PBE+D3(BJ) gives CdTe (+3.6% strain along the [001] axis, no transverse cell relaxation) (remark: without LO-TO splitting) a highest optical phonon frequency at Γ of 146 cm^-1. When unstrained CdTe (F-43m) is measured, the highest zone-centre phonon is 141 cm⁻¹ (Raman scattering).
DFT (LDA) predicts that NiAs-type NiTe (P63/mmc) (remark: without LO-TO splitting) has a highest optical phonon frequency at Γ of 221 cm^-1.
PET-OMat-S (machine-learned potential) predicts that AlInO₃ (P6₃/mmc) (+0.5% [0001] uniaxial strain) (remark: without LO-TO splitting) has a highest optical phonon frequency at Γ of 736 cm^-1.
LDA+U gives H4CaMgO4 (C2/m) (remark: without LO-TO splitting) a highest optical phonon frequency at Γ of 3647 cm^-1.
MACE-MPA-0 (machine-learned potential) gives Ga₃In₂As₅ (I-4m2) (+2.25% strain along the [110] axis, no transverse cell relaxation) (remark: without LO-TO splitting) a highest optical phonon frequency at Γ of 235 cm^-1. As measured, unstrained In0.4Ga0.6As (alloy, F-43m) has a highest zone-centre phonon of 260 cm⁻¹ (far-infrared reflectivity).
SevenNet-0 (machine-learned potential) predicts that Sr2PbSnO6 (I4/m) (remark: without LO-TO splitting) has a highest optical phonon frequency at Γ of 657 cm^-1.
PET-OMat-S (machine-learned potential) gives CrMo7N8 (P3m1) (remark: without LO-TO splitting) a highest optical phonon frequency at Γ of 627 cm^-1.
DFT (PBEsol) gives Al₈Ni₄Th (I4/mmm) (remark: without LO-TO splitting) a highest optical phonon frequency at Γ of 381 cm^-1.
PET-OMat-S (machine-learned potential) gives HfWO4 (P4/mmm) (remark: without LO-TO splitting) a highest optical phonon frequency at Γ of 650 cm^-1.
PET-MAD-S 1.6 (machine-learned potential) gives TiZrN₂ (P-6m2) (remark: without LO-TO splitting) a highest optical phonon frequency at Γ of 676 cm^-1.
rigid-ion Morse (force field) gives tetragonal GeO₂ (pressure: 3 GPa) (remark: without LO-TO splitting) a highest optical phonon frequency at Γ of 989 cm^-1. When GeO2 (rutile-type, P42/mnm) at ambient pressure is measured, the highest zone-centre phonon is 873 cm⁻¹ (300 K, micro-Raman spectroscopy).
DFT (PBE) gives B20 CoSi (P2₁3) (under biaxial strain of +1% in the (001) plane) (remark: without LO-TO splitting) a highest optical phonon frequency at Γ of 418 cm^-1. When unstrained CoSi (B20 cubic, P213) is measured, the highest zone-centre phonon is 423.4 cm⁻¹ (single crystal, 40 K, inelastic neutron scattering).
rigid-ion Morse (force field) gives ZnMgO₂ (P-6m2) (+0.8% [0001] uniaxial strain) (remark: without LO-TO splitting) a highest optical phonon frequency at Γ of 620 cm^-1.
DFT (r2SCAN) gives diamond cubic Sn (remark: without LO-TO splitting) a highest optical phonon frequency at Γ of 189 cm^-1. In experiments on Sn (diamond cubic (alpha-Sn), Fd-3m), the highest zone-centre phonon is 198 cm⁻¹ (film, 300 K, Raman spectroscopy).
DFT (PBEsol) gives AlGaP₂ (P-4m2) (lattice parameters set to GaAlAs₂ values) (remark: without LO-TO splitting) a highest optical phonon frequency at Γ of 375 cm^-1.
DFT (LDA) gives zincblende FeO (remark: not the ground state; without LO-TO splitting) a highest optical phonon frequency at Γ of 353 cm^-1. In experiments on FeO (rock salt, Fm-3m), the highest zone-centre phonon is 320 cm⁻¹ (inelastic neutron scattering).